Calculated properties

| Formula | Space group | Case | experiment | Theory | Volume per atom [Å³/atom] |
|---|---|---|---|---|---|
| Y2Cu2O5 | P4_2/m | - | Y2Cu2O5 (Pna21): volume = 13.14 Å³/atom (diffraction) | GGA-PBEsol | 11.6 |
| MnCr6Ga6 | Immm | - | - | PET-OMat-S (machine-learned potential) | 14.2 |
| NiInSn | R3m | - | - | SevenNet-0 (machine-learned potential) | 20.5 |
| NbO2 | P2_1/c | - | NbO2 (I41/a): volume = 11.71 Å³/atom (diffraction) | PET-OMat-S (machine-learned potential) | 12.3 |
| Sb4Se3 | R-3m | biaxially strained by +3% in the (0001) plane | - | HSE06+D3(BJ) | 26.9 |
| Co3B2 | Imma | - | - | MACE-MPA-0 (machine-learned potential) | 9.1 |
| YbOCl | R-3m | under uniaxial strain of -3% in the [11-20] direction | - | rev-vdW-DF2 | 17.9 |
| SrCu2SiTe4 | I222 | - | - | r2SCAN+D4 | 28.9 |
| Nb2TiSe6 | C2/m | - | - | rVV10 | 23.2 |
| LaCe2Sn3Bi6 | C2/m | - | - | r²SCAN | 29.2 |
| C16H4Cl4N4 | P-1 | at 2 GPa | C16H4Cl4N4 (P-1) at ambient pressure: volume = 12.89 Å³/atom (296 K, diffraction) | HSE06+D3 | 11.6 |
| Cd2STe | Pmc21 | - | - | WC | 29.0 |